compound  symmetry  system  method  remark  result  experiment
Cs₂CdPbF₆  Fm3̄m  -  PBEsol+D3  -  formation enthalpy -2.52 eV per atom  -
VMo3P4  Pmm2  +1% uniaxial strain along [001]  PET-MAD-S 1.6 (machine-learned potential)  -  mean atomic volume 14.2 Å³ per atom  -
CdZnW2O8  P2  +1% uniaxial strain along [010]  DFT (PBEsol)  -  a 4.822 Å; lattice parameter b 5.901 Å; c-axis length 4.991 Å; density 7.875 g/cm^3; mean nearest-neighbour distance 1.895 Å; shortest bond length from Cd to its first coordination sphere 2.205 Å  -
Sc3AlO6  R3  -  DFT (PBEsol)  -  formation enthalpy -3.44 eV per atom  -
LiZnP  F4̄3m  -  DFT (PBEsol)  without LO-TO splitting  highest Γ-point phonon frequency 379 1/cm  highest zone-centre phonon = 363 cm⁻¹ (Raman scattering)
CoPtAl₂  P4/mmm  ε_biax = +2% in the (001) plane  DFT (PBE)  -  a 3.062 Å; c-axis length 5.770 Å; density 9.452 g/cm^3; mean nearest-neighbour distance 2.573 Å; shortest bond length from Co to its first coordination sphere 2.542 Å; longest Co–X distance (X = first-shell neighbor) 2.542 Å  -
vacancy-ordered double perovskite Cs₂PdI₆  -  uniaxial strain ∥ [110]: +1%  MACE-MPA-0 (machine-learned potential)  -  minimum optical phonon frequency ω_min at the Γ point (imaginary modes negative) 22.40 1/cm  -
La2SSe2  P-6m2  +1.2% biaxial strain in the (10-10) plane  PET-MAD-S 1.6+D3(BJ) (machine-learned potential)  -  strain energy per atom 1.526 meV per atom; average in-plane stress (tensile positive) 0.625 GPa  -
TiMo  Pm3̄m  -  DFT (PBEsol)  -  density of states N(E) averaged over approximately EF ± 0.2 eV 1.691 states/eV per atom; average vF 4.262 10⁵ m/s  -
Ga₄Sb₃As  P3m1  -  SCAN  -  density of states N(E) averaged over approximately EF ± 0.2 eV 0.030 states/eV per atom  -
FeSe  P6₃/mmc  -  rev-vdW-DF2  -  magnetic moment per atom 0.94 Bohr magnetons per atom  -
Pb₂HfTiO₆  Pmm2  -  DFT (PBEsol)  doubtful  reciprocal of the direction-averaged inverse hole effective mass 0.457 m_0  -